DFT results

With PBE0@PBE, we obtain for monoclinic ordered Sn$_{0.125}$Si$_{0.875}$ (space group Cm, #8) (uniaxial strain ∥ [100]: +1.5%) a calculated band gap E$_{g}$ of 1.33 eV.
Calculations on rhombohedral ordered GaP$_{0.6}$As$_{0.4}$ (space group R3m, #160) ((0001)-plane biaxial strain: +2.4%, cell clamped out of plane) with PW91 yield a calculated band gap E$_{g}$ of 0.59 eV. When unstrained GaP0.6As0.4 (alloy, F-43m) is measured, the band gap is 2.1 eV (300 K).
Calculations on monoclinic InSc$_{6}$YN$_{8}$ (space group C2/m, #12) (under 12 GPa pressure) with DFT (PBEsol) yield a calculated band gap E$_{g}$ of 0.21 eV.
With HSE06@PBE, we obtain for trigonal MoSnPbO$_{6}$ (space group P312, #149) a calculated band gap E$_{g}$ of 2.02 eV.